First-principles data

FeSbTi, (110)-cut slab, thickness ≈ 8 Å, Mn substituted for the outermost Ti / DFT (PBEsol) (remark: doubtful) / avg. NN distance rNN: 2.336 angstrom / thickness between the outermost atoms: 6.325 angstrom / dNN between a substituted site and the rest of the film: 2.262 angstrom
HfS3Sn (010) [Pnma, no. 62], 3.7 Å thick film / DFT (PBEsol) / CBM depth below vacuum: 4.18 eV
As2Ga3Sb [P3m1, no. 156], neutral missing gallium atom (site 1 of 6), relative to the pure elements, supercell of 48 atoms / DFT-LDA (remark: doubtful: it includes the strain energy of another functional's geometry) / energy of formation: 3.11 eV
delafossite AgAlO2 [R-3m, no. 166], copper incorporated on the silver sublattice, 1 of 7 replaced / r2SCAN meta-GGA / calculated max. energy gap near EF: 1.712 eV / calculated HOMO-LUMO gap: 1.712 eV [measured: undoped AgAlO2 (3-layer polytype, R-3m): band gap = 3.2 eV (powder, diffuse reflectance)]
SiTh [P6_3/mmc, no. 194], neutral missing thorium atom, Si-rich limit, 32-atom supercell / PET-MAD-S 1.6 (machine-learned potential) / energy of formation: 4.85 eV
Na2O4W [Fd-3m, no. 227] / DFT (PBEsol) / orientationally averaged electronic relative permittivity εr,∞: 2.870 / directionally averaged long-wavelength refractive index: 1.694 / birefringence (ne − no): 0.000 [measured: refractive index = 1.679 (powder, at 589 nm, grain immersion)]
MoNbSe4 [P-6m2], Fe substituting for Mo, 1 in 4 / PET-OMat-S (machine-learned potential) (remark: doubtful: it includes the strain energy of another functional's geometry) / energy of substitution: 2.06 eV
CuSe2 [Pnnm], Cd substituting for Cu, 1 in 8 / DFT (PBEsol) / energy of substitution: -0.34 eV
α-Zr [P63/mmc], (0001) surface, 10.3 Å film / r2SCAN meta-GGA / calculated band gap: 0.00 eV [measured: bulk Zr (hexagonal, P63/mmc): band gap = 0 eV (a metal, no gap)]
Sb, (0001)-cut slab, thickness: approx. 11 Å / DFT (PBEsol) / calculated band gap: 0.00 eV
LaMnSi [P4/nmm, no. 129], neutral missing manganese atom, relative to the pure elements, supercell of 24 atoms / DFT (PBEsol) / energy of formation: 1.43 eV
Ni2GeSi [P21/m], (001) surface, 17.3 Å film / DFT (PBE) / total DOS at the Fermi energy: 0.339 states/eV per atom
MoNbS2Se2 [P-6m2, no. 187], neutral missing sulfur atom, 24-site supercell / r²SCAN+D3(BJ) (remark: doubtful) / average DOS within approximately ±0.4 eV of the Fermi level: 0.239 states/eV per atom
full-Heusler MnNi2Sn / DFT (PBEsol) / average DOS within approximately ±0.2 eV of the Fermi level: 0.648 states/eV per atom / Fermi-surface average of vF: 4.448 10⁵ m/s / DOS spin polarization near EF: -28.41 % / max. atomic spin moment ms: 3.477 μB
In3NP2 (11-20) [P3m1, no. 156], 3.9 Å thick film / r2SCAN meta-GGA / avg. NN distance rNN: 2.277 angstrom / film thickness (nucleus to nucleus): 2.873 angstrom / minimum interatomic distance: 2.062 angstrom
MoPb2 (0001) [P6_222, no. 180], 7.6 Å thick film / PBEsol0 / E_vac − EF: 4.25 eV
GeHfN8Si4 [Pm, no. 6] / r²SCAN0 / calculated band gap: 5.32 eV
Mg2O3Zn [Immm, no. 71], neutral missing oxygen atom (site 2 of 2), +1.5% biaxial strain in the (001) plane (cubic {110}), 30-atom supercell / DFT (PBEsol) / calculated max. energy gap near EF: 2.393 eV / calculated HOMO-LUMO gap: 2.393 eV
CuLaOSe (100) [P4/nmm, no. 129], 4.0 Å thick film / HSE03 / ionisation energy: 4.47 eV
CCo2 [Pnnm, no. 58] / DFT-LDA / average DOS within approximately ±0.4 eV of the Fermi level: 0.857 states/eV per atom
AuGa (001) [Pnma, no. 62], 16.1 Å thick film / DFT (PBE) / avg. NN distance rNN: 2.642 angstrom / film thickness (nucleus to nucleus): 14.75 angstrom / minimum interatomic distance: 2.611 angstrom
SrPSe3, sheet / DFT (PBE) / calculated band gap: 2.20 eV
Co2PBr [P-6m2], (11-20) surface, 9.6 Å film / DFT-LDA / E_vac − EF: 5.47 eV
ordered Al0.75Ga0.25H3 [R-3m, no. 166] / r2SCAN meta-GGA / enthalpy of formation: 0.03 eV per atom
Te2Zr [P-3m1, no. 164], tantalum incorporated on the zirconium sublattice, +1.5% equibiaxial strain parallel to (0001), Ta doping level 11.1% / DFT (PBE) / average DOS within approximately ±0.4 eV of the Fermi level: 0.361 states/eV per atom
Bi3Se4 [R-3m, no. 166], atomically thin sheet, 2-layer-thick film / PBE+D3(BJ) / energy of cleavage: 0.40 J/m2
C2K2Pd [P-3m1, no. 164] / r²SCAN+rVV10 / calculated max. energy gap near EF: 1.548 eV / calculated HOMO-LUMO gap: 1.548 eV [measured: optical gap = 2.55 eV (at the absorption edge's inflection point, at an unstated temperature, by diffuse reflectance, on a powder)]
hcp Lu (11-20), 10.4 Å thick film / r2SCAN meta-GGA / E_vac − EF: 3.18 eV [measured: Lu (hcp, P63/mmc): work function = 3.3 eV]
HgMg5SSe3Te2 [Cm, no. 8] / MACE-MPA-0 (machine-learned potential) / GH: 15.33 GPa / Hill Young's modulus EH: 40.89 GPa / max. Γ phonon freq. (computed cell): 296.1 cm⁻¹ / mixing enthalpy with respect to Cm Mg5HgSTe5 and Cm Mg5HgSSe5: 17.93 meV per atom
NiAs-type NiBi [P63/mmc], (11-20) surface, 8.2 Å film / DFT (PBEsol) / avg. NN distance rNN: 2.592 angstrom / film thickness (nucleus to nucleus): 6.207 angstrom / minimum interatomic distance: 2.572 angstrom
CrCuSe2 (11-20) [R3m, no. 160], 5.5 Å thick film / vdW-DF2 / average DOS within approximately ±0.2 eV of the Fermi level: 0.413 states/eV per atom / DOS spin polarization near EF: 99.99 % / max. atomic spin moment ms: 3.234 μB
alpha-Sn [Fd-3m], (110) surface, 4.7 Å film, hydrogen-capped / DFT (PBE) / ionisation energy: 4.95 eV